DFT results

## orthorhombic MgGeN2, (001) in-plane biaxial strain of -1.5%
PBE results
a: 5.466 angstrom
b lattice parameter: 6.559 angstrom
unit-cell parameter c: 5.269 angstrom
volumetric mass density: 4.393 g/cm3
average nearest-neighbour interatomic distance: 1.916 angstrom
shortest Ge–neighbor distance in the first coordination shell: 1.862 angstrom
measured: MgGeN2 (wurtzite-derived orthorhombic, Pna21): a = 5.494, b = 6.611, c = 5.166 Å (powder, on the paper's own axes); unstrained MgGeN2 (Pna21): density = 4.41 g/cm³ (X-ray density, X-ray powder diffraction)

## TaReS4 [No. 187]
rev-vdW-DF2 results
volumetric mass density: 7.426 g/cm3
average nearest-neighbour interatomic distance: 2.435 angstrom
a: 3.285 angstrom
unit-cell parameter c: 11.85 angstrom
avg. NN distance at the Ta site (6 neighbors): 2.467 angstrom

## TiWB3 [No. 63]
SevenNet-0 (machine-learned potential) results
formation energy from the elements: -0.7 eV atom⁻¹

## GaAlPSb [Pmm2], -2% biaxial strain in the (010) plane
PET-OMat-S+D3(BJ) (machine-learned potential) results
remark: without LO-TO splitting
highest optical phonon frequency at Γ: 414 cm⁻¹

## Ga3V3N8 [No. 174]
SevenNet-0 (machine-learned potential) results
GH: 22.66 GPa
Hill Young's modulus EH: 63.86 GPa
elastic stiffness coefficient c11: 139.8 GPa
elastic stiffness coefficient c12: 107.8 GPa
elastic stiffness coefficient c13: 88.33 GPa
elastic stiffness coefficient c33: 211.3 GPa

## Li2TiO3 [No. 12], ordered C2/m structure with 39% unlike-atom pairs
PBE results
formation energy from the elements: -2.4 eV atom⁻¹
measured: Li2TiO3 (C2/c): formation enthalpy = -1670.7 kJ/mol (298.15 K)

## ordered Si0.25Ge0.75 [No. 115]
PBE results
remark: without LO-TO splitting
highest optical phonon frequency at Γ: 383 cm⁻¹

## cubic Laves phase LaRh2
r2SCAN results
calculated energy gap: 0.0 eV
measured: band gap = 0 eV (a metal, no gap)